Computed values

When manganese sulfide (Mn<sub>2</sub>S<sub>3</sub>) in R-3c (at 6 gigapascals) is calculated with PBEsol, the average DOS within approximately ±0.2 eV of the Fermi level is 0.643 states/eV per atom and the highest spin moment of any atom is 1.760 Bohr magnetons. When Sb<sub>2</sub>Se<sub>2</sub>Te in R-3m (+2% strain applied along the [11-20] axis) is calculated with LDA, the calculated E<sub>g</sub> is 0.00 eV. When TiSTe in P3m1 is calculated with HSE03, the calculated E<sub>g</sub> is 0.00 eV. We ran r²SCAN+D3(BJ) on C<sub>6</sub>H<sub>18</sub>Cl<sub>4</sub>P<sub>2</sub>Si in P2<sub>1</sub>/c (at 0.5 gigapascals) and found that its atomic volume is 10.5 Å³ per atom. In experiments on C6H18Cl4P2Si (P21/c) at ambient pressure, the volume is 11.17 Å³/atom (120 K, diffraction). When CoCu2Pt2Pd4 in Imm2 is calculated with r2SCAN, the total magnetic moment per atom is 0.35 μ_B/atom. When Hf<sub>3</sub>NbC<sub>2</sub>Si<sub>2</sub> in P3m1 is calculated with WC, the average DOS within approximately ±0.4 eV of the Fermi level is 0.406 states/eV per atom. When Ti2ZnN in P63/mmc (+3.38% shear strain between [0001] and [11-20]) is calculated with r²SCAN+rVV10, the average DOS within approximately ±0.2 eV of the Fermi level is 0.496 states/eV per atom. We ran r2SCAN on Sn<sub>5</sub>Ge<sub>4</sub>Si in Cm and found that its atomic volume is 28.4 Å³ per atom. We ran TM on intermetallic Rh<sub>3</sub>Pt<sub>4</sub> in Immm (+2.4% strain applied along the [001] axis) and found that its average DOS within approximately ±0.2 eV of the Fermi level is 1.793 states/eV per atom. We ran r²SCAN+D3(BJ) on C6H6INO in P21 and found that its atomic volume is 11.4 Å³ per atom. When Hf5Zn3 in P4/mmm (-3% biaxial strain in the (001) plane, other dimensions held) is calculated with r2SCAN (remark: doubtful), the energy relative to the unstrained structure is 31.16 meV/atom. We ran PET-OMat-S (machine-learned potential) on intermetallic TiMnIrRu in P-43m and found that its formation energy from the elements is -0.46 eV atom⁻¹. We ran HSE06 on ScAg5As in P4/mmm and found that its atomic volume is 19.7 Å³ per atom. When intermetallic ReNiSn in F-43m (in the MnNiSn lattice) is calculated with PBEsol, the average DOS within approximately ±0.2 eV of the Fermi level is 1.219 states/eV per atom, the Fermi velocity averaged over the Fermi surface is 2.254 10⁵ m/s, the spin polarisation of the electronic states near the Fermi level is -41.87 %, the G<sub>Hill</sub> is 56.07 GPa, the isotropic Young's modulus in the Voigt–Reuss–Hill (VRH) scheme is 154.0 GPa and the elastic stiffness c11 is 285.3 GPa. When spinel TiS<sub>2</sub> is calculated with r²SCAN-L, the formation energy from the elements is -1.47 eV atom⁻¹. When TiS2 (P-3m1) is measured, the formation enthalpy is -407.1 kJ/mol, or -1.4064 eV/atom (298 K). We ran EAM (force field) on ZrMo<sub>2</sub> Laves phase (remark: without LO-TO splitting) and found that its highest phonon wavenumber at q = 0 (without LO–TO splitting) is 312 cm^-1.